DFT results

Formula & Symmetry & Case & Functional & Remark & Result & experimental value \\
\hline
PbSnS2 & P4/mmm & - & GGA-PBE & - & volume per atom 26.0 Å^3/atom & - \\
Sm2NiSe4 & Fd-3m & - & GGA-PBE & - & formation energy -1.48 eV/atom & - \\
YRu2P2 & I4/mmm & - & vdW-DF & without LO-TO splitting & highest phonon wavenumber at q = 0 (without LO–TO splitting) 393 cm⁻¹ & - \\
tetragonal perovskite BaTiO3 & - & - & r²SCAN & - & formation energy -3.45 eV/atom & formation enthalpy -1659.8 kJ/mol, or -3.4405 eV/atom (298 K) \\
YScAlN3 & Cm & +3% uniaxial strain along [010] & GGA-PBEsol & - & volume per atom 11.4 Å^3/atom & - \\
hexagonal FeGe & P6/mmm & spins alternating (0001) planes & GGA-PBEsol & - & volume per atom 13.8 Å^3/atom & FeGe (P213): volume 12.89 Å³/atom (diffraction) \\
MoSiC2 & P3m1 & - & r²SCAN & - & volume per atom 11.6 Å^3/atom & - \\
NbNiSi & F-43m & - & GGA-PBEsol & - & formation energy -0.43 eV/atom & - \\